BeRb4P2, (11-20) surface slab, thickness t ≈ 9 Å (ordered-cell indices) | vdW-DF3-opt1 | valence band maximum below the vacuum level: 2.72 eV
(100)-oriented AlIn2NAs2 surface in I-4m2, 5.9 Å thick film | PBEsol | valence band maximum below the vacuum level: 4.63 eV
HgCdS2, (100) surface slab, ~10 Å thick ({110} of the parent cubic lattice) | PBEsol | valence band maximum below the vacuum level: 5.69 eV
Zn2Cd3S5, (100) surface slab, roughly 8 Å in thickness, a {110} face of the cubic parent, outermost sulfur substituted with tellurium | HSE06 | valence band maximum below the vacuum level: 5.35 eV
Th2S2SeH2, cerium-for-thorium substitution (Ce_Th) in a sheet, 25% Ce substitution | PBEsol (remark: doubtful) | valence band maximum below the vacuum level: 7.15 eV
(001)-oriented YSeO3F surface in P21/c, 10.6 Å thick film | r2SCAN | valence band maximum below the vacuum level: 7.55 eV
(11-20)-oriented IrLiCs2Br6 surface in P-3m1, 14.9 Å thick film | PBEsol | valence band maximum below the vacuum level: 5.13 eV
SnZnO2 in P-1, (001) surface, 4.4 Å film | r2SCAN | valence band maximum below the vacuum level: 5.52 eV
(010)-oriented SnCdAsSb surface in Cc, 9.0 Å thick film | HSE06 | valence band maximum below the vacuum level: 5.14 eV
(001)-oriented GaS surface in Pnnm, 10.9 Å thick film | AM05 | valence band maximum below the vacuum level: 5.19 eV [measured: GaS (P63/mmc): ionisation energy 6.5 eV (ultraviolet photoemission in ultrahigh vacuum)]
(11-20)-oriented Y2AsSb surface in P63/mmc, 6.2 Å thick film | HSEsol (remark: doubtful: this k-mesh is coarse for a metal) | valence band maximum below the vacuum level: 4.28 eV
TaScS4 in P2/m, free-standing 2D crystal, thickness of 3 layers | vdW-DF | valence band maximum below the vacuum level: 6.25 eV
LiScI4 in C2/m, sheet, 2 layers | HSE06+D3 | valence band maximum below the vacuum level: 6.76 eV
(110)-oriented Au2Cs3Br surface in P4/mmm, 8.9 Å thick film | PBEsol | valence band maximum below the vacuum level: 4.08 eV
(101)-oriented PtTe surface in P42/mmc, 10.2 Å thick film | r2SCAN+SOC | valence band maximum below the vacuum level: 5.03 eV
(11-20)-oriented LiN3 surface in R-3m, 6.5 Å thick film | r2SCAN | valence band maximum below the vacuum level: 6.35 eV